At the r²SCAN+rVV10 shifted to the HSE06 gap level, C16H18N4S2 (P21/c) shows an onset of direct absorption at 1 per μm of 3.07 eV, a computed onset above band gap of 0.04 eV, an onset of direct absorption at 10 per μm of 3.77 eV, a direct absorption at 589 nm of 0.00 per μm and an efficiency of an ideal solar cell 0.5 μm thick by direct absorption of 2.1 %. At the r²SCAN+rVV10 level, MgYRbTe3 (Cmcm) shows a field gradient Vzz (Mg) of -0.84 ×10²¹ V/m², a field gradient's asymmetry (Mg) of 0.26, a quadrupole coupling size (Mg) of 4.03 MHz and a highest NQR line (Mg) of 1.19 MHz. According to r2SCAN, In3Cu2RhLa3 (P-62m) has an interband ε2 (0.5 eV) of 66, an interband ε2 (0.75 eV) of 49, an interband ε2 (1 eV) of 31, an interband ε2 (1.25 eV) of 17, an interband ε2 (1.5 eV) of 20 and an interband ε2 (2 eV) of 21. According to r2SCAN, Rh3Pt2B2 (C2/m) has a formation energy of -0.22 eV per atom. According to r2SCAN, Rh8Ca4P7 (P21/m) has a states at the Fermi level per eV per atom of its element (Ca 3d) of 0.32, a states at the Fermi level per eV per atom of its element (Rh 4d) of 0.46 and a states at the Fermi level per eV per atom of its element (P 3p) of 0.34. According to r²SCAN+rVV10, Ge3Te4 (C2/m) has an elastic constant (C46) of 1.0 GPa. According to r2SCAN, Au3Pt (C2/m) has a volume of 16.9 Å³ per atom. According to r²SCAN+rVV10, ordered Cs0.5Na0.5TlI2 (P2/m) has a formation energy of -1.11 eV per atom. According to r²SCAN+rVV10 shifted to the HSE06 gap, RhLaTe (F-43m) has a refractive index at long wavelengths of 3.73, an electronic permittivity of 13.9, a refractive index at 589 nm of 4.63, an onset of direct absorption at 1 per μm of 1.51 eV, a computed onset above band gap of 0.27 eV and an onset of direct absorption at 10 per μm of 1.66 eV. At the r2SCAN level, Al2ZrSc (Pmmm) shows an interband ε2 (0.5 eV) of 53, an interband ε2 (0.75 eV) of 46, an interband ε2 (1 eV) of 26, an interband ε2 (1.25 eV) of 22, an interband ε2 (1.5 eV) of 20 and an interband ε2 (2 eV) of 19. At the r2SCAN level, Pt3Na2O8 (C2/m) shows a cohesive energy with spin-orbit coupling of 4.02 eV/atom. According to r2SCAN, Cu3Sr2P4 (Ibam) has a field gradient Vzz (Sr) of -1.62 ×10²¹ V/m², a field gradient's asymmetry (Sr) of 0.36, a quadrupole coupling size (Sr) of 11.9 MHz and a highest NQR line (Sr) of 1.97 MHz. According to r2SCAN, SrZrO3 (strontium zirconate) (Imma) has a bulk modulus of 160 GPa. In experiments on SrZrO3 (Pnma), the bulk modulus is 157 GPa (powder, quoted from McKnight et al. and Knight and Bull). According to r2SCAN, Au4HfMg (C2/m) has a states at the Fermi level per eV per atom of its element (Hf 5d) of 0.66 and a states at the Fermi level per eV per atom of its element (Au 5d) of 0.044. According to r2SCAN, Cu2BiNaF8 (I422) has a distance to the next valence band of its spin of 0.00 eV. According to r²SCAN+rVV10 shifted to the HSE06 gap, ordered NpBr1.5Cl1.5 (P-6) has a refractive index at long wavelengths of 1.99, an electronic permittivity of 3.94, a refractive index at 589 nm of 2.03, a birefringence at long wavelengths of 0.044, a birefringence at 589 nm of 0.049 and a Abbe number of 32. According to r²SCAN+rVV10, AgIn6Bi2 (P21/c) has a formation energy of 0.04 eV per atom. At the r²SCAN+rVV10 level, Ta2IrTe6 (C2/m) shows a mean interband ε2 from 800 to 2500 nm of 23. At the r2SCAN level, Mg4In5Sn (P4/mmm) shows a nearest neighbours (Mg–In) of 3.15 Å and a nearest neighbours (Sn–Sn) of 3.24 Å. At the r²SCAN+rVV10 level, Fr5HI4 (I4) shows a mean Bader basin volume (Fr) of 48.2 Å³, a mean Bader basin volume (H) of 26.1 Å³ and a mean Bader basin volume (I) of 62.8 Å³. According to r2SCAN, ZnCoY2 (Amm2) has an electrons per atom (filled shells, Y 4d) of 2.3, a band centre from the Fermi level (filled shells, Y 4d) of -1.58 eV, an electrons per atom (filled shells, Co 3d) of 7.9, a band centre from the Fermi level (filled shells, Co 3d) of -1.85 eV, an electrons per atom (filled shells, Zn 3d) of 9.9 and a band centre from the Fermi level (filled shells, Zn 3d) of -7.40 eV. At the r2SCAN level, Ti5MnRu4 (P4/mmm) shows a reflectance (450 nm) of 61 %, a reflectance (550 nm) of 58 %, a reflectance (633 nm) of 57 % and a reflectance (650 nm) of 56 %. At the r2SCAN level, Ir2Rh2FeY2B4 (Fmmm) shows a resistivity times mean free path along worst axis of 32.9 ×10⁻¹⁶ Ω m². According to r2SCAN, PtPd9Ni2 (P4/mmm) has a density of 12.2 g/cm³. At the r2SCAN level, YbCd4O10B3 (Cm) shows a nearest neighbours (B–O) of 1.37 Å, a nearest neighbours (Yb–O) of 2.19 Å and a nearest neighbours (Cd–O) of 2.28 Å. At the r2SCAN level, ZrY2 (C2/m) shows a resistivity times mean free path along worst axis of 88.6 ×10⁻¹⁶ Ω m². According to r2SCAN, AuRh4Ti3 (R-3m) has a unscreened plasma energy of free electrons of 2.91 eV, a least unscreened plasma energy over polarisations of 2.69 eV, a lowest plasmon of 12.53 eV, a sunlight absorbed by an opaque piece of 44 %, a daylight through a 10 nm film of 17 % and a width of hyperbolic range of 0.00 eV. According to r²SCAN+rVV10, La7OsBr12 (R-3) has a volume of 35.3 Å³ per atom. According to r²SCAN+rVV10, InNpCl5 (C2/c) has a computed band gap of 1.35 eV. According to r2SCAN, Sn5GaAu4 (Immm) has a states at the Fermi level of 0.38 per eV per atom. At the r2SCAN level, TlPd2 (Pnma) shows a plasma frequency of 4.74 eV, a rms Fermi velocity of 6.01 ×10⁵ m/s, a resistivity times mean free path of 14.8 ×10⁻¹⁶ Ω m², a lowest plasma frequency of 2.94 eV, a highest plasma frequency of 6.08 eV and a resistivity times mean free path along best axis of 11.0 ×10⁻¹⁶ Ω m². According to r²SCAN+rVV10, BaRh2Bi2 (Fddd) has a volume of 26.2 Å³ per atom.